Simulation summary

With PBEsol, we obtain for ordered W0.5Mo0.5Si1.75Ge0.25 [I4mm] (at 4.5 GPa) a volume of 13.2 Å³/atom.
With PET-OMAD-S+D3(BJ) (machine-learned potential), we obtain for SrB2S4 [Cccm] a volume of 18.1 Å³/atom. Experiment gives SrB2S4 (R-3) a volume of 21.93 Å³/atom (diffraction).
Calculations on AgGe2P3 [Cm] with PBEsol yield a volume of 20.7 Å³/atom.
Calculations on Pb2Sn2SSe3 [Pmm2] with BEEF-vdW yield a volume of 29.5 Å³/atom.